Computed values

Experimentally, unstrained ZnP2 (P21/c) has a static permittivity of 10.1 (along b). Within DFT (PBEsol), alpha-ZnP2 [P4_32_12, #96] (+3% shear strain between [001] and [100]) is found to have a static dielectric constant of 11.
Br1 I1 O1 Sr2 [Ima2, #46] (-1.5% biaxial strain in the (100) plane) was studied in DFT (PBEsol), where its static dielectric constant equals 11.
Within r2SCAN meta-GGA, Cs1 F6 Rb1 Te1 [P3, #143] is found to have a static dielectric constant of 8.
Within DFT (PBEsol), Rb2SrPb2Se4 [C2/m] (remark: doubtful) is found to have a static dielectric constant of 13.
Within DFT (PBEsol), Ga2 Te3 [I4_1md, #109] (+0.75% biaxial strain in the (001) plane) (remark: doubtful) is found to have a static dielectric constant of 11.
Ag1 Ga2 Li1 Se3 Te1 [P1, #1] (on the lattice of LiAgAl2Se3Te) was studied in DFT (PBEsol) (remark: doubtful), where its static dielectric constant equals 11.
Within DFT (PBEsol), GaO [Imm2] (+1% uniaxial strain along [010]) is found to have a static dielectric constant of 8.
H1 La1 S1 Te1 [Pm, #6] was studied in DFT (PBEsol), where its static dielectric constant equals 14.
Br4 Cl1 I1 La2 [Amm2, #38] (+2.4% shear strain between [010] and [100]) was studied in r2SCAN meta-GGA, where its static dielectric constant equals 9.
Ba1 Li2 Te2 [I4/mmm, #139] was studied in DFT (PBEsol) (remark: doubtful), where its static dielectric constant equals 17.
Within DFT (PBEsol), ordered SiSe1.5S0.5 [C2, #5] is found to have a static dielectric constant of 9.
Ag1 Lu1 S1 Se1 [R-3m, #166] (-3% biaxial strain in the (11-20) plane) was studied in DFT (PBEsol), where its static dielectric constant equals 21.
Within r²SCAN+D3(BJ)-ATM, Rb2GeF2Cl4 [I4/mmm] is found to have a static dielectric constant of 6.
Within r2SCAN meta-GGA, Cu1 La1 S2 [P3m1, #156] is found to have a static dielectric constant of 16.
Li3TaO4 [C2/m] was studied in r2SCAN meta-GGA (remark: doubtful: two programs disagree under PBEsol), where its static dielectric constant equals 35.
Within DFT (PBEsol), Ir1 Na1 S2 [P3m1, #156] (remark: doubtful) is found to have a static dielectric constant of 12.
Within DFT (PBEsol), Mg3NBi [Pm-3m] (remark: doubtful) is found to have a static dielectric constant of 36.
Within DFT (PBEsol), Ca4 Pb1 Se4 Te1 [I4/m, #87] is found to have a static dielectric constant of 19.
ordered Sr0.5Ca0.5I2 [Cmmm, #65] was studied in r2SCAN meta-GGA, where its static dielectric constant equals 7.
Ac2 Br2 S1 Se1 [P-4m2, #115] was studied in DFT (PBEsol), where its static dielectric constant equals 13.
Al1 Lu1 S6 Y2 [R3, #146] was studied in r2SCAN meta-GGA, where its static dielectric constant equals 16.
O6 Sc2 Sn1 Zn1 [R3, #146] (-2% uniaxial strain along [0001]) was studied in DFT (PBEsol), where its static dielectric constant equals 17.
Ca1 Mg5 Se6 [C2/m, #12] (at 4 GPa) was studied in r2SCAN meta-GGA, where its static dielectric constant equals 14.
Within DFT (PBEsol), Cd1 F2 I2 Rb2 [I4/mmm, #139] (-1% biaxial strain in the (001) plane) is found to have a static dielectric constant of 8.
Experiment gives unstrained MgTiO3 (R-3) a static permittivity of 18.2 (microwave dielectric measurement). LiNbO3-type MgTiO3 [R3c] (+2% uniaxial strain along [11-20], other dimensions held) was studied in r2SCAN meta-GGA, where its static dielectric constant equals 23.
Within r2SCAN meta-GGA, Ba4Nb2O9 [P63/m] is found to have a static dielectric constant of 18.
ordered Mg0.5Cd0.5S [P-4m2, #115] was studied in PBEsol+D4, where its static dielectric constant equals 8.
NbFeAs [F-43m] was studied in DFT (PBEsol), where its static dielectric constant equals 41.
Li1 Se3 V1 [Cm, #8] was studied in DFT (PBEsol) (remark: doubtful), where its static dielectric constant equals 13.
Experimentally, LiInSe2 (orthorhombic, Pna21) has a static permittivity of 8.5. Within r²SCAN+D3(BJ)-ATM, chalcopyrite LiInSe2 [I-42d] is found to have a static dielectric constant of 8.
In experiments on MgGeO3 (Pbca), the static permittivity is 6.8 (polycrystal, microwave dielectric measurement). Within r2SCAN meta-GGA, ilmenite-type MgGeO3 [R-3] is found to have a static dielectric constant of 10.
Within DFT (PBEsol), Nb1 O7 Sn2 Ta1 [Cm, #8] is found to have a static dielectric constant of 41.